Formula & Space group & Case & Method & Remark & Highest optical phonon frequency at Γ [cm^-1] & measured \\
\hline
VPt & P4/mmm & +2% biaxial strain in the (001) plane & PET-OMat-S (machine-learned potential) & without LO-TO splitting & 204 & - \\
Ca$_2$H$_2$BrI & P4mm, #99 & - & r²SCAN+D3(BJ) & without LO-TO splitting & 1015 & - \\
ZrS2 & P21/m & - & PET-OMAD-S (machine-learned potential) & without LO-TO splitting & 342 & ZrS2 (1T trigonal, P-3m1): highest zone-centre phonon 334 cm⁻¹ (300 K, micro-Raman spectroscopy) \\
Cu$_2$ZnCl$_4$ & P$\bar{4}$2m, #111 & - & DFT (LDA) & without LO-TO splitting & 298 & - \\